In the lab, SnAu (P63/mmc) shows a formation enthalpy of -30.5 kJ/mol, or -0.158 eV per atom (at 273 K, by metal solution calorimetry).
Task: estimate the PBEsol result for SnAu (Pm3̄m).
Answer: ΔHf -0.06 eV per atom

Q: What does r2SCAN give for NaH₆PO₆ (P2₁2₁2₁) (external pressure of 5 GPa)?
A: The ΔV/V is -13.67 %.

Q: What does r2SCAN give for RbCoC₄O₄ (I4̄)?
A: The conduction-band effective mass is 2.44 m_0.

Task: estimate the HSE06 result for PdAuSn₆ (R3̄).
Answer: average volume per atom 24.7 Å³/atom

Task: estimate the PBEsol result for BaIr₂Tl₅ (Immm).
Answer: average volume per atom 25.1 Å³/atom

Q: What does SOGGA give for TlSe-type InGaTe₂ (I4/mcm) (-2% isotropic strain within the (100) plane)?
A: The calculated energy band gap is 0.00 eV.

Task: estimate the LDA result for Cd2ZnS2Se (Cmc21).
Answer: conduction-band effective mass 0.11 m_0

Q: What does PET-OMat-S (machine-learned potential) give for Zn₂GeSiAs₄ (P1)?
A: The lowest zone-center optical phonon frequency (negative if imaginary) is 45.87 1/cm.

Task: estimate the LDA result for TiNiAl₄ (P1̄) (remark: doubtful: it includes the strain energy of another functional's geometry).
Answer: ΔHf -0.35 eV per atom

Task: estimate the PET-MAD-S 1.6 (machine-learned potential) result for K₈NaLi₃Sb₄ (Imm2).
Answer: bulk elastic modulus 15 GPa

Q: What does rVV10 give for Ti₅NbCo₆ (Immm) (remark: doubtful: it includes the strain energy of another functional's geometry)?
A: The ΔHf is -0.34 eV per atom.

Q: What does rev-vdW-DF2 give for NbWTa₂Te₈ (Pmm2)?
A: The N(E) within ~0.4 eV of EF is 0.650 states/eV per atom.

Q: What does PBEsol give for Hf₂V₃Rh (R3̄m) (+0.5% isotropic strain within the (0001) plane)?
A: The average volume per atom is 15.8 Å³/atom.

Q: What does GLLB-SC give for Hf₂SnS₂Se₄ (P3m1)?
A: The calculated energy band gap is 0.99 eV.

Q: What does PET-OMat-S (machine-learned potential) give for CdLi2SiTe4 (I-42m)?
A: The isotropic shear modulus μ (Hill approximation) is 12.96 GPa, the E_Hill is 33.40 GPa, the elastic tensor component C11 is 41.39 GPa, the elastic tensor component C12 is 24.52 GPa, the elastic tensor component C13 is 18.05 GPa and the elastic tensor component C33 is 35.52 GPa.

Task: estimate the PBEsol result for NiCr₂TiO₆ (R3).
Answer: cell length a 4.932 Å, unit-cell parameter c 13.64 Å, mass density 5.314 g/cc and average nearest-neighbour interatomic distance 1.915 Å